Compound, Symmetry, Case, measured, Theory, Remark, Result
Li2NaAs, Fm-3m, -, -, PET-OMAD-S+D3(BJ) (machine-learned potential), -, B0 40 GPa
RuIrSi4, P4/mmm, -, -, DFT (PBEsol), -, E_form -0.42 eV/atom
W4Se7Te, P3m1, -1.2% biaxial strain parallel to (0001), -, GFN1-xTB (tight binding), -, theoretical energy band gap 0.72 eV
half-Heusler HfPtSn, -, -, volume = 20.94 Å³/atom (diffraction), DFT-LDA, -, volume 20.5 Å^3/atom
Sn7C, P-43m, -4.5% biaxial strain parallel to (001), -, PET-OMat-S (machine-learned potential), without LO-TO splitting, highest optical phonon frequency at Γ 423 1/cm
GeSi3O8, C2/m, -1% biaxial strain in the (100) plane, -, revPBE+D3(BJ), -, electron effective mass 0.45 m_0
Eu2FeO3, C2/c, -, -, PBE+U, -, highest spin magnetic moment among all atomic sites 6.740 Bohr magnetons
Ti3Mo3Al2C4, P3m1, +2% biaxial strain parallel to (10-10), -, DFT (PBE), -, average DOS within approximately ±0.4 eV of the Fermi level 0.459 states/eV per atom; E(ε) − E(0) 11.59 meV/atom; ⟨σ∥⟩ (tension positive) 7.323 GPa